Computed values

PtZrSe3Te [Pm], +0.75% uniaxial strain along [001] by HSE (remark: doubtful) -> calculated bandgap 0.30 eV
indium(III) antimonide (InSb) [Cmcm], at 4 GPa by HSE -> calculated bandgap 0.00 eV [observed: InSb (F-43m) at ambient pressure: band gap = 0.16 eV]
MoSi3C4 [Fmm2], Aem2 order by vdW-DF2 -> calculated bandgap 0.00 eV
YSc2InAs [P4/mmm] by GGA-PBEsol -> ΔHf -0.57 eV/atom